First-principles data

When LiGe2N3 in Cmc2_1, #36 is calculated with an optimally tuned hybrid (PBE-based), the tuned fraction of short-range exact exchange is 24.4 % and the WF spread Ω for the orbital used to tune the hybrid is 1.42 Å².
We ran DFT (r2SCAN) on the (111) Ru16Si15Sb surface in Fm-3m, #225 and found that its γ_surf is 1.64 J/m^2.
When Sr15MgSc32O64 in Fmm2 is calculated with DFT (r2SCAN), the mean atomic volume is 12.5 Å3/atom.
When RhCu7 in Fm-3m, #225 is calculated with DFT (r2SCAN), the formation energy is 0.00 eV per atom.
We ran DFT (r2SCAN) on Co2GaGe2 in P-3m1, #164 and found that its mean atomic volume is 13.4 Å3/atom.
When Ag2CdSiTeSe3 in Cm, #8 is calculated with hybrid DFT (HSE06), the magnetization M is 0.00 μB/atom.
We ran DFT (r2SCAN) on Ba2NiReO6 in Fm-3m (remark: the magnetic order is undecided) and found that its maximum atomic magnetic moment μ_max is 1.70 Bohr magnetons, its saturation magnetisation μ_0M_s is 0.27 T, its abs((N_↑ − N_↓)/(N_↑ + N_↓)) at EF is 100 % and its energy change from FM to the most stable non-FM ordering is 2 meV per magnetic atom. In experiments on it, the saturation moment per atom is 0.1 μB. In experiments on Ba2NiReO6 (six-layer hexagonal, P3m1), the ordered moment is 1.6 μB (for Ni, along c, neutron powder diffraction).
When CaAg2O4 in I41/a is calculated with r2SCAN+U, the G is 49 GPa and the modulus of elasticity is 129 GPa.
When α-manganese orthosilicate is calculated with r2SCANh, the maximum atomic magnetic moment μ_max is 4.25 Bohr magnetons, the saturation magnetisation μ_0M_s is 0.00 T and the energy change from FM to the most stable non-FM ordering is -28 meV per magnetic atom. Experiment gives Mn2SiO4 (Pnma) an ordered moment of 4.33 μB (tephroite, single crystal, for Mn, 20 K, M2 site, antiferromagnetic component, in applied magnetic field, polarized neutron diffraction).
When SrMg6Zn3 in P2_1/m, #11 is calculated with r2SCAN+rVV10, the elongation of the equilibrium crystal shape is 1.04, the equilibrium morphology flatness is 1.02, the dominant facet family's share of the equilibrium crystal shape (ECS) area is 20 %, the area-averaged γ of the equilibrium crystal shape (ECS) is 0.86 J/m^2, the 5 nm particle formation energy is 0.061 eV per atom and the sphericity of the Wulff shape is 0.95.
We ran DFT (r2SCAN) on the (101) Ca4In2N surface in I4_1/amd, #141 and found that its work function is 2.58 eV.
When the Va_{Ga}^0 defect in ordered Ga0.5Al0.5Sb in R3m, #160 is calculated with r2SCAN+rVV10, the ΔM_tot per vacancy is 0.00 Bohr magnetons.